DFT results

## InAl3Sb2As2 (Amm2)
r²SCAN results
wavenumber of the lowest-lying optical phonon at the Brillouin zone centre (negative if imaginary): 42.52 cm^-1

## Ga5Al3Sb4As4 (Amm2), +3% uniaxial strain along [100]
r²SCAN results
maximum first-shell Sb–neighbour separation r_max: 2.653 angstrom
mean transverse strain ε_trans: -0.690 %

## KInC2O6 (R-3)
PBEsol results
wavenumber of the lowest-lying optical phonon at the Brillouin zone centre (negative if imaginary): 105.0 cm^-1
mean electronic dielectric constant ε∞: 2.793
polarization-averaged long-wavelength refractive index: 1.671
birefringence (ne − no): -0.257

## RbCeS2 (R-3m)
PBEsol results
volume per atom: 28 Å³ per atom
expt.: volume 29.77 Å³/atom (293 K, diffraction)

## Hf2MoPt (P4/mmm)
HSE06 results
DOS within ~0.4 eV of EF: 0.505 states/eV per atom

## Hg4CdSSe4 (Imm2)
PBEsol results
bulk elastic modulus: 53 GPa

## MgNiTh2N4 (Pmm2), applied [001]–[100] shear of +3%
PET-MAD-S 1.6 (machine-learned potential) results
wavenumber of the lowest-lying optical phonon at the Brillouin zone centre (negative if imaginary): 73.80 cm^-1

## BaHfAs2 (P63/mmc)
HSE06 results
DOS within ~0.2 eV of EF: 0.108 states/eV per atom
shear modulus (VRH average): 42.27 GPa
isotropic Young's modulus in the Voigt–Reuss–Hill (VRH) scheme: 105.2 GPa
elastic constant C11: 109.9 GPa
elastic constant C12: 41.44 GPa
elastic constant C13: 45.26 GPa